DFT results

compound; symmetry; system; theory; remark; result; lab value
hexagonal SiGe; P6_3mc; -1.5% (11-20) biaxial strain; DFT (PBEsol); -; lattice strain Δd/d0 of the (11-20) planes 0.903 %; -
Al3Ta3N8; Pm; -1.5% biaxial strain in the (001) plane; DFT (PBEsol); -; me* 0.92 m_0; -
trigonal HfTi2N3; P-3m1; -; DFT (PBE); -; density of states within about 0.2 eV of the Fermi energy 0.366 states/eV per atom; -
monoclinic TaSbO5; Pm; under uniaxial strain of +3.6% in the [010] direction; DFT (PBE); -; average volume per atom 14.6 Å3/atom; -
monoclinic ScInO3; Cm; -; r2SCAN+D3(BJ); -; "average electronic part of the relative permittivity 4.285; direction-averaged n(0) 2.070"; -
orthorhombic Cd3HgS2Se2; Pmm2; -; Stillinger-Weber (force field); -; lowest q = 0 optical phonon frequency ν_opt (minus sign if imaginary) 64.38 cm⁻¹; -
rhombohedral InAl4P5; R3m; -; DFT (PBEsol); -; heat of formation -0.48 eV per atom; -
Ga3B3N4P2; P3m1; -; DFT-LDA; -; density of states within about 0.4 eV of the Fermi energy 0.239 states/eV per atom; -
trigonal GaAlN2; P3m1; -; GW (G₀W₀@PBE); -; computed direct band gap 4.307 eV; -
orthorhombic Fe2CoPt; Pmm2; -; MACE-MPA-0 (machine-learned potential); doubtful: it relaxed to a cell whose proportions differ from the given one's by over 8%; "Hill shear modulus 64.08 GPa; E_Hill 172.9 GPa; Poisson's ratio (Hill) 0.349; longitudinal acoustic velocity (polycrystalline average) 4.845 km/s; transverse wave speed cT in a polycrystalline solid 2.334 km/s; ΘD (elastic) 333.0 K"; -
SnSb2Te4; -; sheet, +1.5% biaxial strain in its plane; HSE06@PBE; -; computed direct band gap 1.003 eV; -
2H-WSe2; P63/mmc; -; PBE+D3(BJ); -; B0 58 GPa; bulk modulus = 72 GPa
tetragonal Ge2SiN4; I-42d; under uniaxial strain of -1.5% in the [100] direction; MACE-MPA-0+D3(BJ) (machine-learned potential); -; "E_strain 1.412 meV/atom; σ (uniaxial, tension positive) -2.729 GPa"; -
olivine lithium manganese(II) phosphate; -; -; PW91; -; highest spin magnetic moment among all atomic sites 4.585 μ_B; ordered moment = 4.29 μB (for Mn)
Zn5S2Se3; I-4m2; -; optB86b-vdW; -; heat of formation -0.76 eV per atom; -
tetragonal potassium trifluorocobaltate(II) (KCoF3); P4/mmm; under uniaxial strain of -3% in the [100] direction; DFT (r2SCAN); doubtful: the run may have ended in a false, metastable or unconverged electronic or spin state; density of states within about 0.4 eV of the Fermi energy 0.499 states/eV per atom; -